First-principles data

With SevenNet-0 (machine-learned potential), we obtain for tetragonal Ge1 O4 Zr1 (space group #125) a bulk modulus of 223 GPa. In the lab, Ge1 O4 Zr1 (I41/a) shows a bulk modulus of 238 GPa.

With SevenNet-0 (machine-learned potential), we obtain for monoclinic Hf2 Li6 Se7 (space group #15) a bulk modulus of 37 GPa.

With SevenNet-l3i5 (machine-learned potential), we obtain for hexagonal N1 W1 (space group #186) a bulk modulus of 293 GPa. As measured, N1 W1 (P-6m2) has a bulk modulus of 342 GPa (powder, hydrostatic volume compression).

Calculations on monoclinic C1 Hf1 N2 Zr2 (space group #15) with PET-OMAD-S (machine-learned potential) yield a bulk modulus of 235 GPa.

Calculations on monoclinic Mg1 O3 Ti1 (space group #12) with SevenNet-0 (machine-learned potential) yield a bulk modulus of 110 GPa. In experiments on Mg1 O3 Ti1 (R-3), the bulk modulus is 161 GPa (single crystal, high-pressure single-crystal X-ray diffraction).

With CHGNet 0.3.0 (machine-learned potential), we obtain for tetragonal Ca2 Ge1 O6 Ti1 (space group #123) a bulk modulus of 186 GPa.

Calculations on Al5PAs2Sb2 (space group Imm2) with SevenNet-l3i5 (machine-learned potential) yield a bulk modulus of 61 GPa.

With PET-MAD-S 1.6 (machine-learned potential), we obtain for monoclinic As5 In6 Sb1 (space group #6) a bulk modulus of 53 GPa.

With PBEsol, we obtain for tetragonal Nb1 P1 (space group #109) a bulk modulus of 204 GPa. In experiments on Nb1 P1 (I41md), the bulk modulus is 207 GPa (synchrotron XRD in a diamond anvil cell).

Calculations on Cs2CuInBr6 (space group P4/mmm) with SevenNet-l3i5 (machine-learned potential) yield a bulk modulus of 21 GPa.

Calculations on tetragonal Al2 Ga1 Sb3 (space group #119) with PBEsol yield a bulk modulus of 53 GPa.

With PBEsol, we obtain for rhombohedral Al1 Bi3 O6 (space group #146) (remark: doubtful: the cell is unstable against strain in DFT) a bulk modulus of 107 GPa.

With PBE, we obtain for bct Sn (space group #139) a bulk modulus of 47 GPa. As measured, it has a bulk modulus of 56.65 GPa (body-centered tetragonal, high-pressure phase, extrapolated to zero pressure, diamond anvil XRD).

With MACE-MPA-0 (machine-learned potential), we obtain for hexagonal Ag1 Zn1 (space group #187) a bulk modulus of 80 GPa.

Calculations on monoclinic Ga1 In1 N7 Sc5 (space group #8) with PET-OMat-S+D3(BJ) (machine-learned potential) yield a bulk modulus of 200 GPa.

With PET-OMat-S (machine-learned potential), we obtain for tetragonal ordered AuAl₁.₂₅In₀.₇₅ (space group #111) a bulk modulus of 81 GPa.

Calculations on triclinic Co1 O2 Zn1 (space group #1) with rigid-ion Morse (force field) yield a bulk modulus of 133 GPa.

Calculations on monoclinic Cr1 Hf3 N7 Nb3 (space group #8) with SevenNet-0 (machine-learned potential) yield a bulk modulus of 285 GPa.

Calculations on epsilon-Fe2N-type W₂C with PET-OMAD-S (machine-learned potential) yield a bulk modulus of 327 GPa.

Calculations on monoclinic ordered AlTe₀.₂₅Se₀.₂₅S₀.₅ (space group #6) with LDA yield a bulk modulus of 34 GPa.

With MEAM (force field), we obtain for Fe7Ni (space group P-6m2) a bulk modulus of 175 GPa.

Calculations on rhombohedral Ga1 P1 Se3 (space group #148) with LDA yield a bulk modulus of 28 GPa.

Calculations on tetragonal Ba1 Br2 Na4 S2 (space group #123) with PET-MAD-S 1.6 (machine-learned potential) (remark: doubtful: the cell is unstable against strain in DFT) yield a bulk modulus of 21 GPa.

With PBEsol, we obtain for cubic Co3 Nb1 (space group #221) (using the NbIr₃ cell parameters) a bulk modulus of 70 GPa.